Calculated properties

- Ca1 Mg2 Sb2 (P-3m1): LDA effective mass of electrons 0.27 m₀
- anatase TiO2 (I41/amd), at 4.5 GPa: PBE mean atomic volume 11.4 Å³ per atom; vs experiment: TiO2 (I41/amd) at ambient pressure: volume 11.36 Å³/atom (diffraction)
- B1 P1 Se4 (I-4): r2SCAN effective mass of electrons 0.85 m₀
- potassium lanthanum sulfide (R-3m), +4.5% (0001) biaxial strain, out-of-plane dimension fixed: PET-OMAD-S (machine-learned potential) strain energy per atom 30.27 meV atom⁻¹, ⟨σ∥⟩ (tension positive) 3.478 GPa
- C2 V1 Zr1 (P4/mmm): PBE mean atomic volume 11.2 Å³ per atom
- diamond (carbon), (001)-plane biaxial strain: -2%: PET-MAD-S 1.6 (machine-learned potential) strain energy per atom 16.29 meV atom⁻¹, ⟨σ∥⟩ (tension positive) -23.94 GPa
- SiGeO4 (Cmmm): PET-OMat-S (machine-learned potential) mean atomic volume 8.9 Å³ per atom
- NiAs-type lanthanum monoiodide: r2SCAN length of lattice vector a 3.975 Å, c-axis length 9.775 Å, ρ_calc 6.599 g/cm^3, nearest-neighbor distance averaged over all atoms 3.353 Å; vs experiment: a = 3.929, c = 9.712 Å (diffraction)